Calculated properties

fcc Sr / BEEF-vdW / elastic stiffness coefficient c33 12.9 GPa / elastic stiffness coefficient c44 11.2 GPa / elastic stiffness coefficient c66 11.2 GPa; vs experiment: C44 9.9 GPa (from measured phonon spectra)
pseudobrookite-type MgTi₂O₅ / MS2 / elastic stiffness coefficient c33 268 GPa / elastic stiffness coefficient c44 81.0 GPa / elastic stiffness coefficient c66 54.0 GPa
gillespite (BaFeSi₄O₁₀) / vdW-DF2 / elastic stiffness coefficient c33 88.8 GPa / elastic stiffness coefficient c44 19.3 GPa / elastic stiffness coefficient c66 38.6 GPa
cubic SiB₆ / vdW-DF2 / elastic stiffness coefficient c33 378 GPa / elastic stiffness coefficient c44 2.1 GPa / elastic stiffness coefficient c66 2.1 GPa
rutile TiO2 (P42/mnm) / optB86b-vdW / elastic stiffness coefficient c33 486 GPa / elastic stiffness coefficient c44 119 GPa / elastic stiffness coefficient c66 225 GPa; vs experiment: C33 484 GPa (rutile, single crystal, 298 K, adiabatic), C44 125 GPa (rutile, single crystal, 293 K), C66 194 GPa (rutile, single crystal, 293 K)
CaWO₄ (I4₁/a) / RPBE / elastic stiffness coefficient c33 93.7 GPa / elastic stiffness coefficient c44 23.3 GPa / elastic stiffness coefficient c66 27.3 GPa; vs experiment: C33 128 GPa (single crystal, 293 K), C44 34 GPa (single crystal, 293 K), C66 40.7 GPa (scheelite, single crystal, 298 K)
Ti2GeC MAX phase (P63/mmc) / PBE / elastic stiffness coefficient c33 288 GPa / elastic stiffness coefficient c44 116 GPa / elastic stiffness coefficient c66 105 GPa
cubic CeO₂ / LAK / elastic stiffness coefficient c33 347 GPa / elastic stiffness coefficient c44 43.9 GPa / elastic stiffness coefficient c66 43.9 GPa; vs experiment: C44 60 GPa (Brillouin scattering)
AlO(OH) (Pmn2₁) / B3LYP / elastic stiffness coefficient c33 274 GPa / elastic stiffness coefficient c44 123 GPa / elastic stiffness coefficient c66 117 GPa
Cs2AgBiCl6 double perovskite (Fm-3m) / r²SCAN+D3 / elastic stiffness coefficient c33 50.9 GPa / elastic stiffness coefficient c44 9.1 GPa / elastic stiffness coefficient c66 9.1 GPa; vs experiment: C44 8.6 GPa (give or take 1, at 293 K, by Brillouin light scattering, on a single crystal)
hexagonal CrH (P63/mmc) / revTPSS / elastic stiffness coefficient c33 492 GPa / elastic stiffness coefficient c44 201 GPa / elastic stiffness coefficient c66 141 GPa
pyrite-type NiS₂ (Pa-3) / PBE0 / elastic stiffness coefficient c33 180 GPa / elastic stiffness coefficient c44 66.7 GPa / elastic stiffness coefficient c66 66.7 GPa
gamma-Ni₂SiO₄ / r²SCAN / elastic stiffness coefficient c33 375 GPa / elastic stiffness coefficient c44 104 GPa / elastic stiffness coefficient c66 104 GPa; vs experiment: C44 106 GPa (single crystal, 293 K, Brillouin spectroscopy)
Si / rVV10 / elastic stiffness coefficient c33 150 GPa / elastic stiffness coefficient c44 75.7 GPa / elastic stiffness coefficient c66 75.7 GPa; vs experiment: C33 165.7 GPa (single crystal, literature standard; sample axes, axes 1 and 2 not cube axes), C44 80.36 GPa
CsCl-type TmZn / PBE0 / elastic stiffness coefficient c33 107 GPa / elastic stiffness coefficient c44 60.2 GPa / elastic stiffness coefficient c66 60.2 GPa; vs experiment: C44 52.2 GPa (300 K)
CrAs (Pnma) / revPBE+D3 / elastic stiffness coefficient c33 183 GPa / elastic stiffness coefficient c44 61.7 GPa / elastic stiffness coefficient c66 145 GPa
Lu (P63/mmc) / RPBE / elastic stiffness coefficient c33 85.4 GPa / elastic stiffness coefficient c44 26.9 GPa / elastic stiffness coefficient c66 28.3 GPa; vs experiment: C33 80.86 GPa (hcp, single crystal, 300 K, adiabatic), C44 26.8 GPa (295 K, measured values compiled by Hearmon), C66 28.03 GPa (hcp, single crystal, 198 K)
yttrium gallium garnet (Y₃Ga₅O₁₂) / revTPSS / elastic stiffness coefficient c33 267 GPa / elastic stiffness coefficient c44 85.3 GPa / elastic stiffness coefficient c66 85.3 GPa; vs experiment: C44 95.5 GPa (garnet, single crystal, 300 K)
NaSi₃BO₈ (P-1) / r²SCAN0 / elastic stiffness coefficient c33 122 GPa / elastic stiffness coefficient c44 62.6 GPa / elastic stiffness coefficient c66 41.3 GPa
cubic Lu₂O₃ / r²SCAN0 / elastic stiffness coefficient c33 257 GPa / elastic stiffness coefficient c44 87.7 GPa / elastic stiffness coefficient c66 87.7 GPa
β-brass (CuZn) / BLYP / elastic stiffness coefficient c33 93.6 GPa / elastic stiffness coefficient c44 59.3 GPa / elastic stiffness coefficient c66 59.3 GPa; vs experiment: C44 82.4 GPa (experiment)
rhombohedral Bi2Te3 (R-3m) / BEEF-vdW / elastic stiffness coefficient c33 6.7 GPa / elastic stiffness coefficient c44 6.6 GPa / elastic stiffness coefficient c66 19.2 GPa; vs experiment: C33 47.68 GPa (single crystal, 300 K, sound velocity), C44 27.38 GPa (single crystal, 300 K), C66 23.35 GPa (single crystal, 300 K, sound velocity)
Gd₃Ga₅O₁₂ (Ia-3d) / r²SCAN+D3 / elastic stiffness coefficient c33 290 GPa / elastic stiffness coefficient c44 89.5 GPa / elastic stiffness coefficient c66 89.5 GPa; vs experiment: C44 90.42 GPa (garnet, single crystal)
CdI2-type CoBr₂ / PBE0 / elastic stiffness coefficient c33 2.2 GPa / elastic stiffness coefficient c44 0.5 GPa / elastic stiffness coefficient c66 20.0 GPa
Cr2GeC MAX phase (P63/mmc) / AM05 / elastic stiffness coefficient c33 378 GPa / elastic stiffness coefficient c44 87.3 GPa / elastic stiffness coefficient c66 89.4 GPa
tetragonal TlInSe₂ (I4/mcm) / PBE / elastic stiffness coefficient c33 67.9 GPa / elastic stiffness coefficient c44 8.4 GPa / elastic stiffness coefficient c66 8.7 GPa; vs experiment: C33 83.54 GPa (single crystal, ultrasonic pulse-echo overlap), C44 11.88 GPa (single crystal, ultrasonic pulse-echo overlap), C66 11.24 GPa (single crystal, ultrasonic pulse-echo overlap)
L12 ZrRh₃ / LDA / elastic stiffness coefficient c33 378 GPa / elastic stiffness coefficient c44 168 GPa / elastic stiffness coefficient c66 168 GPa
delta3-MoN / r²SCAN+D3 / elastic stiffness coefficient c33 774 GPa / elastic stiffness coefficient c44 266 GPa / elastic stiffness coefficient c66 155 GPa
orthorhombic CaSnO₃ / BEEF-vdW / elastic stiffness coefficient c33 229 GPa / elastic stiffness coefficient c44 71.0 GPa / elastic stiffness coefficient c66 86.2 GPa
Nb₂AlC MAX phase (P6₃/mmc) / RPBE / elastic stiffness coefficient c33 283 GPa / elastic stiffness coefficient c44 134 GPa / elastic stiffness coefficient c66 108 GPa
rocksalt EuS / vdW-DF-cx / elastic stiffness coefficient c33 165 GPa / elastic stiffness coefficient c44 28.7 GPa / elastic stiffness coefficient c66 28.7 GPa; vs experiment: C44 27 GPa (ultrasonic velocity)
cubic Sc₂O₃ (Ia-3) / r²SCAN+D4 / elastic stiffness coefficient c33 291 GPa / elastic stiffness coefficient c44 93.9 GPa / elastic stiffness coefficient c66 93.9 GPa